Formula	Space group	measured	Theory	Remark	net spin moment [μB per atom]
GaFe$_3$Te$_2$	P6$_3$/mmc	saturation moment per atom 0.8039 μB (hexagonal layered, 2 K, SQUID magnetometry)	PBE	-	0.98
cubic perovskite BaSiO$_3$	Pm$\bar{3}$m	-	r²SCAN	-	0.00
Sr3RuN3	P63/m	-	r²SCAN	-	0.00
LuOI	P4/nmm	-	optB86b-vdW	-	0.00
YNi8BeSi4	I4/mcm	-	r²SCAN	-	0.00
Sm2FeMoO6	P21/c	-	HSE06	4f moments left out	0.20
SnTlF$_3$	Cc	-	r2SCAN+rVV10	-	0.00
La4O5	P-3m1	-	r²SCAN	-	0.00
Rb2PdI5	C2/m	-	r²SCAN	-	0.00
Cr$_3$O$_8$	P2$_1$/c	-	r2SCAN+U	-	0.00
BaZrF6	Cmcm	-	PBE	-	0.00
FeSi	P6/mmm	FeSi (phase not stated): saturation moment per atom 0.1 μB (5 K, disordered alloy, per Fe atom, magnetisation measurements)	r²SCAN	-	0.00
LaReC2	Cmcm	-	r²SCAN	-	0.00
As$_2$Se$_2$S	P2$_1$/m	-	r2SCAN+rVV10	-	0.00
Ac2Mn2O7	Cmcm	-	r²SCAN	the magnetic order is undecided	0.00
MnH2F4	Fddd, #70	-	r2SCAN+U+rVV10	-	0.00
TbNiGe3	Cmmm	-	r²SCAN	4f moments left out	0.00
CaB$_2$H$_8$	P$\bar{4}$n2	-	HSE06	-	0.00
Pt5ZnP	P4/mmm	-	r²SCAN	-	0.00
RhTe6	R-3	-	r2SCAN+rVV10	-	0.00
AlBr$_2$Cl	P2$_1$/c	-	r2SCAN+D4	-	0.00
Li$_3$CuO$_6$	C2/m	-	PBE	-	0.00
NiEuSi$_3$	I4mm	-	r²SCAN	-	1.33
AlSiTe$_3$	R$\bar{3}$	-	HSE06+D3	-	0.00